At the HLE17 level, C28H22O2S4 [P21/c] (at 1.5 GPa) shows a hole effective mass (harmonic mean over directions) of 1.592 m₀.
At the DFT (PBEsol) level, MnPd5As [No. 123] (biaxially strained by -1% in the (001) plane) (remark: not the ground state) shows an average volume per atom of 15.0 Å³ per atom.
According to MACE-MPA-0 (machine-learned potential), BaLuP2O8 [P-3m1] has a formation enthalpy of -2.91 eV atom⁻¹.
At the DFT (PBEsol) level, CaCuTe2 [P4/mmm] shows an average volume per atom of 26.1 Å³ per atom.
At the DFT (PBEsol) level, ScTi3N4 [P63/mmc] (on the lattice of YTi3N4) shows a bulk modulus of 211 GPa.
At the SCAN level, ScPdGa [No. 189] shows an electronic density of states near the Fermi level (within about 0.2 eV) of 0.580 states/eV per atom.
According to DFT (r2SCAN), Pd12AuSn3 [P4/mmm] has a lattice parameter a of 4.006 Å, a unit-cell parameter c of 15.92 Å, a mass density of 11.89 g cm⁻³, an average nearest-neighbor distance of 2.805 Å, a minimum first-shell distance around Pd of 2.781 Å and a maximum first-shell bond length around palladium of 2.855 Å.
At the PET-OMAD-S (machine-learned potential) level, Ca2MgTl4Al2 [P-1] (P-1 order with 33% unlike pairs) shows a formation enthalpy of -0.16 eV atom⁻¹.
At the r²SCAN+D4 level, delafossite LaCuO2 [No. 166] (biaxially strained by +0.8% in the (10-10) plane) shows a calculated E_gap of 2.77 eV.
According to HSE12s, MnVSe3 [No. 11] (biaxially strained by +0.75% in the (001) plane) has a total magnetic moment per atom of 0.00 μB/atom.
According to DFT (PBEsol), ordered SnSe0.5Te0.5 [No. 123] (lattice parameters set to Ge2SeTe values) has a lowest zone-center optical phonon frequency (negative if imaginary) of 24.78 cm-1.
According to DFT (PBEsol), Y3PdZn2 [No. 123] has a calculated E_gap of 0.00 eV.
According to PBEsol+DMFT, CoFe3Ni4 [No. 123] has a long-time d-shell moment in the paramagnet (maximum over sites) of 2.110 Bohr magnetons and a largest instantaneous d-electron local moment of 2.530 Bohr magnetons.
According to hybrid DFT (HSE06), Ti4W5 [No. 164] (+2% equibiaxial strain in (10-10), other strain components zero) has an electronic density of states near the Fermi level (within about 0.2 eV) of 0.919 states/eV per atom, an E(ε) − E(0) of 17.15 meV atom⁻¹ and an average in-plane stress (tensile positive) of 8.218 GPa.
Measurements on Ti3Cu4 (I4/mmm) find a volume of 13.86 Å³/atom (diffraction). At the DFT (r2SCAN) level, Ti3Cu4 [No. 139] shows an average volume per atom of 13.7 Å³ per atom.
At the MACE-MPA-0 (machine-learned potential) level, Ta3Co2Cu3 [No. 189] shows an average volume per atom of 14.3 Å³ per atom.
According to PET-OMAD-S (machine-learned potential), KRhS2 [No. 160] has a lowest zone-center optical phonon frequency (negative if imaginary) of 109.3 cm-1.
According to hybrid DFT (HSE06), Bi2TeO6 [No. 41] (biaxially strained by +1.5% in the (001) plane) has a calculated E_gap of 2.66 eV.
At the DFT (PBEsol) level, CsRbAg6Te4 [No. 12] (uniaxial strain ε = -1.6% along [001]) shows a CBM effective mass of 0.65 m₀.
At the DFT (PBEsol) level, Ba3PbO4 [No. 65] shows an average volume per atom of 19.8 Å³ per atom.
At the PET-OMAD-S (machine-learned potential) level, Cd2LaRh [No. 63] (uniaxial strain ε = +2% along [010]) (remark: doubtful: it relaxed to a cell whose proportions differ from the given one's by over 8%) shows an E(ε) − E(0) of 2.230 meV atom⁻¹ and a uniaxial tensile stress (negative in compression) of 1.472 GPa.
At the optPBE-vdW level, TiNiPt2AlGa [Pmm2] (Pmm2 order with 100% unlike pairs) shows an electronic density of states near the Fermi level (within about 0.4 eV) of 0.667 states/eV per atom.
At the PET-OMat-S (machine-learned potential) level, Pd5Hg [No. 12] (remark: without LO-TO splitting) shows a maximum zone-center phonon frequency (no LO-TO splitting) of 191 cm-1.
According to hybrid DFT (HSE06), Sc4In3N7 [No. 139] (at a pressure of 6 GPa) has a calculated E_gap of 1.48 eV.